First-principles data

Al1 C1 O1 Sc1 [R-3m, rhombohedral]
functional: r2SCANh
volume: 11.6 Å³/atom
experiment: volume = 11.55 Å³/atom (293 K, diffraction)

RbLaMo2O8 [I-4]
functional: r2SCAN
volume: 15.4 Å³/atom

C1 Si2 Th1 W2 [P4/mmm, tetragonal]
functional: r2SCAN
volume: 16.0 Å³/atom

sodium metaborate (NaBO2) [R-3c, rhombohedral]
functional: r2SCAN
volume: 10.7 Å³/atom
experiment: volume = 11.08 Å³/atom (diffraction)

aluminum oxychloride (AlOCl) [Pmmn, orthorhombic]
functional: r2SCAN+rVV10
volume: 14.7 Å³/atom
experiment: volume = 16.71 Å³/atom (diffraction)

tantalum arsenide (TaAs) [I4_1md, tetragonal]
functional: r2SCAN
volume: 17.3 Å³/atom

wurtzite GaN [P63mc]
functional: HSE06
volume: 11.4 Å³/atom
experiment: volume = 11.52 Å³/atom (diffraction)

Li2Cu2SiS4 [Pnma]
functional: r2SCAN+rVV10
volume: 16.8 Å³/atom

Ba3 I2 Se4 [C2/c, monoclinic]
functional: r2SCAN+rVV10
volume: 35.9 Å³/atom

HoThAl6 [P-6m2]
functional: r2SCAN
volume: 20.3 Å³/atom

Ga2 Ni1 Y1 [Cmcm, orthorhombic]
functional: r2SCAN
volume: 17.1 Å³/atom
experiment: volume = 17.18 Å³/atom (diffraction)

BiAsO4 [P21/c]
functional: r2SCAN
volume: 13.5 Å³/atom
experiment: volume = 13.35 Å³/atom (diffraction)

hexagonal sodium antimonide [P6_3/mmc, hexagonal]
functional: r2SCAN+rVV10
volume: 28.8 Å³/atom
experiment: volume = 29.48 Å³/atom (diffraction)

Tc2Al2GeSi [P4mm]
functional: r2SCAN
volume: 13.7 Å³/atom

Br5 Cs1 Sn2 [I4/mcm, tetragonal]
functional: r2SCAN+rVV10
volume: 33.8 Å³/atom
experiment: volume = 34.36 Å³/atom (diffraction)

K3ScBr6 [R3]
functional: r2SCAN+rVV10
volume: 34.7 Å³/atom

Ac3 In1 Ir1 [Pm-3m, cubic]
functional: r2SCAN+rVV10
volume: 38.1 Å³/atom

ordered BeTe0.5Se0.5 [P-4m2, tetragonal]
functional: vdW-DF-cx
volume: 19.8 Å³/atom

Bi4 O9 Sm2 [P2/m, monoclinic]
functional: r2SCAN
volume: 17.5 Å³/atom

B4 Ir3 Zr1 [P6_3/m, hexagonal]
functional: PBEsol
volume: 10.8 Å³/atom

In1 Pt1 [P6/mmm, hexagonal]
functional: PBE
volume: 21.1 Å³/atom

NaLaPd2 [Fm-3m]
functional: r2SCAN
volume: 22.0 Å³/atom

Au3 Bi1 In1 [P-3m1, trigonal]
functional: r2SCAN+rVV10
volume: 22.6 Å³/atom

Cs1 Ru2 S2 [I4/mmm, tetragonal]
functional: PBE
volume: 22.0 Å³/atom